Calculated properties

Ca₄PBiCl₂ [P2/m] by r²SCAN+D3(BJ)-ATM → volume 27.7 A^3/atom
CaAu3B [P-6m2] by MACE-MPA-0 (machine-learned potential) → volume 18.3 A^3/atom
Hf₂TiS₅Se [Cm], +4.5% uniaxial strain along [100], other dimensions held by RS-DDH → computed smallest direct gap 1.164 eV
Ga2Al3 [R-3m] by HISS → electronic DOS in a window of about ±0.2 eV centered on the Fermi energy 0.340 states/eV per atom
WPtS₃Te [P3m1] by r²SCAN+rVV10 (remark: without LO-TO splitting) → highest Γ-point phonon frequency 349 cm⁻¹
SrZnP [C2/m] by SCAN → computed bandgap energy 0.75 eV
Mg2CdNi3Zn2 [Immm] by DFT-HSE06 → computed bandgap energy 0.00 eV
MnCo [Pmma], at 4 GPa by DFT-HSE06 → volume 9.7 A^3/atom
CN [Pnnm], +1% uniaxial strain along [010] by MACE-MPA-0+D3(BJ) (machine-learned potential) (remark: without LO-TO splitting) → highest Γ-point phonon frequency 1174 cm⁻¹ [observed: unstrained CN (Pbca): highest zone-centre phonon = 2340 cm⁻¹ (20 K, Raman spectroscopy)]
In₅P₂As₃ [I4̄m2], on the lattice of In5P2Sb3 by DFT-r2SCAN (remark: without LO-TO splitting) → highest Γ-point phonon frequency 273 cm⁻¹
TaNbAu8 [Cmmm] by SCAN → electronic DOS in a window of about ±0.4 eV centered on the Fermi energy 0.440 states/eV per atom
Rh₃NiGa₂ [P3̄m1], +2.25% shear strain between [0001] and [11-20] by rMS-RPBEl → electronic DOS in a window of about ±0.2 eV centered on the Fermi energy 0.512 states/eV per atom, spin polarisation in the vicinity of the Fermi level -47.49 %, max. atomic spin moment m_s 1.013 Bohr magnetons
Ba₂ZnSn [Fm3̄m] by HSE12+SOC (remark: doubtful: the gap is so narrow that the bands may be inverted) → electron effective mass m* 0.14 m_e
cristobalite-type BAsO4 [I-4] by PET-MAD-S 1.6 (machine-learned potential) (remark: without LO-TO splitting) → highest Γ-point phonon frequency 966 cm⁻¹
VRuIrGa [F4̄3m], at 4.5 GPa by DFT-HSE06 → electronic DOS in a window of about ±0.2 eV centered on the Fermi energy 0.501 states/eV per atom, spin polarisation in the vicinity of the Fermi level 96.25 %, max. atomic spin moment m_s 1.184 Bohr magnetons
Ni₂Cu₃ [R3̄m] by TM (remark: doubtful: it includes the strain energy of another functional's geometry) → E_f 0.01 eV/atom
MnS₂ [R3̄m] by r²SCAN+rVV10 → crystallographic density D_x 3.531 g/cm3, average nearest-neighbor distance 2.337 Å, lattice constant a 3.353 Å, cell length c 17.25 Å, average of the 6 shortest interatomic distances from the Mn site 2.337 Å [observed: MnS2 (cubic, Pa-3): density = 3.463 g/cm³]
Mo₃SnS₇Te [P3m1], +0.5% uniaxial strain along [1-100] by r²SCAN+D3(BJ) → lattice constant a 3.328 Å, cell length c 24.95 Å, crystallographic density D_x 5.279 g/cm3, average nearest-neighbor distance 2.477 Å, min. Te–1NN distance 2.703 Å, distance from tellurium to the furthest atom in its first coordination sphere 2.707 Å
Mn₄SSeTe₂ [R3m] by DFT (LDA) → computed bandgap energy 0.00 eV
Rh₃P₃I₅Br [P31m] by PET-MAD-S 1.6+D3(BJ) (machine-learned potential) → bulk modulus K 40 GPa
In2GaAlAs4 [I-4] by DFT-r2SCAN → volume 25.4 A^3/atom
Ba₂Mg₃Al [R3̄m] by DFT-r2SCAN → bulk resistivity at room temperature 64.7 μΩ cm
EuMg2Au [Cmcm] by DFT-PBEsol → electronic DOS in a window of about ±0.4 eV centered on the Fermi energy 1.830 states/eV per atom, spin polarisation in the vicinity of the Fermi level 71.98 %, max. atomic spin moment m_s 6.795 Bohr magnetons
MgTiAg₄ [Cmmm] by DFT-HSE06 → volume 17.3 A^3/atom
KBiO₂ [C2/c], +1% biaxial strain in the (010) plane by DFT-r2SCAN (remark: without LO-TO splitting) → highest Γ-point phonon frequency 535 cm⁻¹
Al₃B₂P₅ [R3m] by DFT-r2SCAN → volume 17.0 A^3/atom
CsKNaAs [P3̄m1] by DFT-HSE06 → E_f -0.40 eV/atom
AgPN₂ [I4̄2d] by DFT-PBEsol → computed bandgap energy 1.96 eV
Ba₃Ti₂S₇ [I4/mmm], at 0.5 GPa by optPBE-vdW → electronic DOS in a window of about ±0.4 eV centered on the Fermi energy 0.257 states/eV per atom
CrSn₄ [Im3̄m] by GAM → total magnetic moment per atom 0.66 μ_B/atom
Ge3N2O3 [Cmcm], on the lattice of Ti3N2O3 by DFT-PBEsol → average nearest-neighbor distance 1.939 Å, average of the 6 shortest interatomic distances from the Ge site 1.997 Å
Sr3BiO [Pm-3m] by vdW-DF3-opt2 → volume 27.1 A^3/atom